ordered HfS1.5Se0.5, ultrathin sheet / r2SCAN+SOC / EA 5.05 eV
BST50 in #225, -1.5% biaxial strain in the (001) plane / DFT (LDA) / crystallographic density D_x 5.910 g/cm³ / mean nearest-neighbour (NN) spacing 2.095 Å / minimum first-shell distance around Ti 1.925 Å / longest Ti–neighbour distance in the first coordination sphere 1.974 Å / (001) out-of-plane strain 1.005 %
ScGaO3 in #155, -1.2% biaxial strain in the (0001) plane / B3LYP+D3(BJ) / calculated minimum direct energy gap 6.014 eV
Ta2NbCN2 in #8, Cm order with 67% unlike pairs / optB88-vdW (remark: doubtful: it includes the strain energy of another functional's geometry) / total-energy difference E − E(ordered Pm) 4.993 meV/atom
MgHg2SeTe2 in P3m1 / DFT-PBE (remark: without LO-TO splitting) / ω_max(Γ) 275 cm-1
CsPbSnI5 in #69 / DFT-PBE / cell length a 12.94 Å / lattice constant b 12.95 Å / lattice parameter c 17.01 Å / crystallographic density D_x 5.095 g/cm³ / mean nearest-neighbour (NN) spacing 3.225 Å / minimum first-shell distance around Cs 4.044 Å
ordered WSe1.75S0.25 in #8, -2% biaxial strain in the (001) plane / PBE+D3(BJ) (remark: doubtful) / CBM effective mass 0.42 m_e
Hf3CN2 in #182 / DFT-r2SCAN / mean density of states in a window of roughly ±0.4 eV centred on E_F 0.251 states/eV per atom
WAlB3 in Cm / DFT-PBEsol / average of the 11 shortest interatomic distances from the W site 2.389 Å
ZrPI, ultrathin sheet, +3% biaxial strain in its plane / DFT-r2SCAN (remark: doubtful) / valence band maximum below the vacuum level 6.78 eV
MgCdSn2P4 in #82 / PET-OMat-S+D3(BJ) (machine-learned potential) / enthalpy of formation -0.19 eV atom⁻¹
SnCdO2 in #8, -1.5% biaxial strain in the (010) plane / r2SCAN0 / calculated minimum direct energy gap 2.937 eV
InGa2BP4 in P3m1, P3m1 order with 10% unlike pairs / DFT-PBE / crystallographic density D_x 4.078 g/cm³ / mean nearest-neighbour (NN) spacing 2.272 Å / cell length a 3.789 Å / lattice parameter c 25.48 Å
ordered In0.25Ga0.75Se in #156 / HSE06@PBE / calculated E_g 1.30 eV
yttrium tantalate in #115 / SevenNet-0 (machine-learned potential) / cell volume per atom 11.6 Å^3/atom [measured: YTaO4 (P2/c): volume 12.21 Å³/atom (diffraction)]
Bi4SSe2Te3, ultrathin sheet / DFT-PBE (remark: doubtful) / valence band maximum below the vacuum level 5.67 eV